First-principles data

Crystal; Space group; System; measured; Theory; Result
ZnInGaTe₄; I4̄; -; -; HSE06+D3; ΔH_f -0.44 eV per atom
MgFe2Ti2Sn(PO4)6; R3; gap: HSE06, wavelength: 589, thickness: 500; -; r2SCAN+U; calculated Kane energy at the minimum direct band gap 0.06 eV
Ba₂Cu₂ZrS₅; C2/m; -; -; HSE06+D3; "calculated smallest direct band-gap energy E_g,dir 1.15 eV; calculated E_gap with SO coupling 0.87 eV; crystal density 5.13 g/cm3; energy above the convex hull of competing phases -30 meV atom⁻¹"
ordered Mg₀.₇₅Cd₀.₂₅Se; P4̄3m; -; -; r2SCAN+rVV10; "elongation ratio of the Wulff shape 1; flatness of the equilibrium crystal shape 1; mean surface energy of the equilibrium morphology 0.60 J m-2; energy of formation of a 5 nm nanocrystal -1.136 eV per atom; sphericity Ψ of the equilibrium particle shape 0.908"
half-Heusler ScAuSn; -; -; volume = 22.04 Å³/atom (diffraction); r2SCAN+rVV10; average volume per atom 22.2 Å^3/atom
CsCeZnTe₃; Cmcm; -; -; r2SCAN+rVV10; ΔH_f -1.31 eV per atom
Zr₄InN₂; Cmcm; neutral missing N atom; -; r²SCAN; ΔM_tot per vacancy 0.00 μ_B
CrP₂; C2/m; -; -; r²SCAN; net spin moment 0.00 μ_B/atom
Th₅Tc₃(112̄2) surface; P6₃/mcm; -; -; GGA-PBEsol; surface energy γ 1.22 J m-2
wurtz-stannite AgCd₂GaS₄; -; -; optical gap = 2.15 eV (orthorhombic, 300 K); DD-r2SCANH with spin-orbit coupling; calculated VBM–CBM gap 2.71 eV
Ba₄Nb₃O₁₀; I4/mmm; -; -; r²SCAN; average volume per atom 14.8 Å^3/atom
Mg₃₁WC₄₈; Cm; -; -; r²SCAN; ΔH_f 0.15 eV per atom
langasite-type Sr₃Ga₃TaSi₂O₁₄; -; -; -; G0W0 from r2SCAN; calculated G0W0 band gap 6.72 eV
BaCuTe₂(110) surface; P4/nmm; -; -; r²SCAN; surface energy γ 0.31 J m-2
ordered Mg₀.₅Cd₀.₅Te; P4̄m2; -; -; r2SCAN+rVV10; "hydrogenic donor ionization energy E_D 30.1 meV; donor Bohr radius 27.6 Å; ε_static (point-charge screening) 8.7"
Fe5CoGa2; Pbam; neutral Fe vacancy, Fe-rich; -; r²SCAN; formation energy 1.60 eV